First-principles data

Formula	Symmetry	Case	measured	Theory	Remark	Result
Tl<sub>3</sub>Na	Pm-3m	-	-	r2SCAN	-	average volume per atom 28.0 Å^3/atom
TaSiP	P4/nmm	-	-	r2SCAN	-	average volume per atom 15.1 Å^3/atom
SrS7O22	P1	-	-	r2SCAN+rVV10	-	theoretical density 2.56 g/cm3; energy relative to the most stable decomposition products 31 meV/atom; cohesive energy E<sub>c</sub> 4.29 eV/atom
In<sub>3</sub>P<sub>4</sub>H<sub>3</sub>	P6<sub>3</sub>mc	-	-	HSE06	-	average volume per atom 21.1 Å^3/atom
Pd2TeCl2	Ibam	-	-	r2SCAN+rVV10	-	computed energy gap 0.35 eV
V<sub>2</sub>NaRb<sub>3</sub>O<sub>7</sub>	C2/m	-	-	at 0 K, the Pockels tensor	-	max. clamped EO coefficient r<sub>ij</sub> 0.00 pm/V; largest clamped electro-optic figure of merit n³r/ε with ε along the field 0.00 pm/V; maximum clamped electro-optic figure of merit n³r 0.0 pm/V
Cd<sub>2</sub>Pt<sub>2</sub>Sr	I4/mmm	-	-	phonons alone in r2SCAN, at 300 K	-	r2SCAN electron mean free path at room temperature 14.9 nm
Hg<sub>3</sub>Te<sub>2</sub>S	Imm2	temperature: 300, doping: 20	-	r2SCAN	-	two-signed Seebeck coefficient at room temperature 0 μV/K
TlAsTe<sub>2</sub>	R-3m	-	-	HSE06	-	computed minimum direct band gap 0.71 eV
PbBOF<sub>3</sub>	P2<sub>1</sub>	-	-	r2SCAN	-	average volume per atom 11.7 Å^3/atom
PbZrO<sub>3</sub> (lead zirconate)	R3c	-	PbZrO3 (Pbam): density = 8.3 g/cm³	PBEsol	-	theoretical density 8.09 g/cm3
Rh<sub>2</sub>SrB<sub>2</sub>	I4/mmm	-	Rh2SrB2 (Fddd): volume = 15.02 Å³/atom (diffraction)	PBE	-	average volume per atom 16.2 Å^3/atom
CuTc<sub>7</sub>Si<sub>13</sub>	Cc	-	-	r2SCAN	-	static ε<sub>r</sub> 65.4
hexagonal lithium antimonide	P6<sub>3</sub>/mmc	-	volume = 19.88 Å³/atom (diffraction)	r2SCAN	-	average volume per atom 19.7 Å^3/atom
CaB<sub>6</sub>N<sub>6</sub>H<sub>2</sub>	P3	-	-	r2SCAN+rVV10	-	net magnetization 0.00 μB/atom
L12 SnNi<sub>3</sub>	-	-	-	r2SCAN	-	net magnetization 0.00 μB/atom
AuAlSe2	P42/m	-	-	r2SCAN	-	theoretical density 5.42 g/cm3; cohesive energy E<sub>c</sub> 3.66 eV/atom
AlZnBO<sub>4</sub>	I-4	-	-	HSE06	-	computed energy gap 6.01 eV
AlHgS<sub>2</sub>	P2<sub>1</sub>/c	-	-	r2SCAN+rVV10	without LO-TO splitting	ω<sub>max</sub>(Γ) 511 1/cm
Mg3AlN3	R3m	-	-	r2SCAN	-	static ε<sub>r</sub> 10.1
W<sub>2</sub>HgAsS<sub>3</sub>	P-6m2	-	-	HSE06 with spin-orbit coupling	-	CBM spin splitting (HSE06) 39 meV; bandgap calculated using HSE06 with SOC 0.86 eV; HSE06 spin splitting at the valence band maximum 495 meV; HSE06+SOC band gap indirectness (E<sub>dir</sub> − E<sub>g</sub>) 0.00 eV; valley splitting energy at the top of the valence band with the HSE06 hybrid functional 495 meV
MgS<sub>2</sub>	Pa-3	-	-	r2SCAN+rVV10	-	net magnetization 0.00 μB/atom
BiSeI (bismuth selenoiodide)	Pnma	-	-	r2SCAN+rVV10 with independent particles and r2SCAN+rVV10's gap	-	IPA optical dielectric constant 10.59; spread in the absorption edge across light polarizations 0.29 eV
Ti5Te2	I4/mmm	-	-	r2SCAN+D4	-	theoretical density 5.64 g/cm3; Fermi-level density of states 0.619 per eV per atom